## ZrAgZn2 in F-43m
MACE-MPA-0 (machine-learned potential) results
volume: 17 Å^3/atom

## NaAuO2 in Cmcm
hybrid DFT (HSE06) results
volume: 15 Å^3/atom

## PbGe2Si3N8 in R-3m
DFT (PBEsol) results
volume: 10 Å^3/atom

## BaAg2Al3 in P6/mmm
PET-OMat-S (machine-learned potential) results
volume: 22 Å^3/atom

## ordered SiTe1.5S0.5 in C2
PET-MAD-S 1.6 (machine-learned potential) results
volume: 31 Å^3/atom

## In5Ge in Cmmm
MACE-MPA-0 (machine-learned potential) results
remark: doubtful: it relaxed to a cell whose proportions differ from the given one's by over 8%
volume: 26 Å^3/atom

## SnCdS2 in P-3m1
DFT (PBEsol) results
volume: 22 Å^3/atom

## MgCd5S4Te2 in Cm
DFT (PBEsol) results
volume: 27 Å^3/atom

## Al6P4AsSb in P3m1
GFN1-xTB (tight binding) results
volume: 22 Å^3/atom

## Na3Ca3AsSb2 in P-62m
SCAN+rVV10 results
remark: doubtful: the cell isn't fully relaxed
volume: 27 Å^3/atom

## PtSSe in C2/m
rVV10 results
volume: 22 Å^3/atom

## Ag3AsO4 in P-43n
DFT (PBEsol) results
volume: 14 Å^3/atom
experimental value: volume = 14.31 Å³/atom (diffraction)

## Ag2TaNb5O16 in P1
vdW-DF2 results
volume: 14 Å^3/atom

## Ge4RuP4 in P1, +3% biaxial strain in the (001) plane
DFT (PBEsol) results
volume: 19 Å^3/atom

## Cd2Si2P3Bi in C2
MACE-MPA-0 (machine-learned potential) results
volume: 24 Å^3/atom

## SrBe2PAs in I4mm
PET-OMAD-S (machine-learned potential) results
volume: 17 Å^3/atom